DFT results

Compound & Space group & Case & measured & Theory & Remark & Calculated band gap [eV] \\
\hline
BeMn3Te4 & P-4m2 & on the lattice of BeZn3Te4 & - & HSE06 hybrid DFT & - & 0.96 \\
Pt2TiTeSe5 & Cm & on the lattice of Pt2PdTeSe5 & - & HSE06 hybrid DFT & doubtful: it relaxed to a cell whose proportions differ from the given one's by over 8% & 0.00 \\
Hg3ZrSe2Br6 & P21/c & - & - & DFT-LDA & - & 1.95 \\
CsHg2GaTe4 & I222 & - & - & HSE06 hybrid DFT & - & 2.04 \\
lutetium sulfide & Pnma & - & Lu2S3 (R-3c): band gap = 3.2 eV & HSE06+D3(BJ) & - & 1.45 \\
IrRuNi4Al6 & I4mm & - & - & HSE06 hybrid DFT & - & 0.00 \\
RbKCdO2 & I4mm & -3% biaxial strain in the (001) plane & - & mBEEF & - & 2.14 \\
HfOI2 & R3m & at 0.5 GPa & - & HSE06+D3 & - & 1.89 \\
ordered Hg0.5Cd0.5Se0.5Te0.5 & P-4m2 & - & - & r2SCAN0 & - & 1.31 \\
Nb4Mo3Ru & Pmmm & - & - & AM05 & - & 0.00 \\
ordered InP0.5As0.5 & Pm & +1.6% biaxial strain in the (001) plane & - & HSE06 hybrid DFT & - & 0.68 \\
Mo4GaTe4Se4 & F-43m & - & - & MS1 & - & 0.00 \\
dicobalt carbide & Pnnm & -2.25% uniaxial strain along [100] & - & r2SCAN-L & - & 0.00 \\
Rb2GeBr2I2 & I4/mmm & +1% biaxial strain in the (001) plane & - & HSE06 hybrid DFT & - & 1.83 \\
Cd6SnO8 & Fm-3m & at 2 GPa & - & DFT-LDA & - & 0.00 \\
hexagonal strontium nickelate & - & - & - & DD-RSH-CAM & - & 4.25 \\
NbGe & Immm & - & - & r2SCAN meta-GGA & - & 0.00 \\
Mg4CuSe5 & Immm & - & - & HSE06 hybrid DFT & - & 0.00 \\
ZrPt2S2Se4 & P-3m1 & - & - & HSE06+D3(BJ) & - & 0.23 \\
C4H6N2S3 & P21/c & - & - & rVV10 & - & 2.56 \\
ordered MgS0.125Se0.875 & P3m1 & -4.5% biaxial strain in the (0001) plane & - & HSE06 hybrid DFT & - & 3.58 \\
Pd2Se3 & R-3m & - & - & vdW-DF-cx & - & 0.00 \\
Mg2CuGaSe4 & I-4 & at 2 GPa & - & r2SCAN meta-GGA & - & 1.61 \\
La5AgS8 & I-4 & - & - & HSE06 hybrid DFT & - & 2.49 \\
ordered WVS0.5Te3.5 & P3m1 & -2% biaxial strain in the (0001) plane & - & TM & - & 0.00 \\
ordered GeSe0.5Te0.5 & P21/m & - & - & HSE06@PBE & doubtful: the k-points may have missed a band edge, or a crossing of bands & 0.52 \\
GeH2ClI & Pna21 & at 4 GPa & - & HSE06+D3 & - & 4.29 \\
KLiCd3O4 & Cm & - & - & GW (G₀W₀@r2SCAN) & - & 1.87 \\
ordered In0.75Al0.25P0.5Sb0.5 & Amm2 & - & - & N12-SX & - & 0.80 \\
rocksalt potassium bromide & - & +3% uniaxial strain along [111], other dimensions held & unstrained KBr (rock salt, Fm-3m): band gap = 7.4 eV (mostly low-temperature values) & GW (G₀W₀@r2SCAN) & - & 7.27 \\
Sn3SeTe2 & I4/mmm & on the lattice of Pb3SeTe2 & - & DFT (PBEsol) & - & 0.00 \\
CdV2O6 & Amm2 & on the lattice of ZnV2O6 & - & HSE06 hybrid DFT & - & 3.41 \\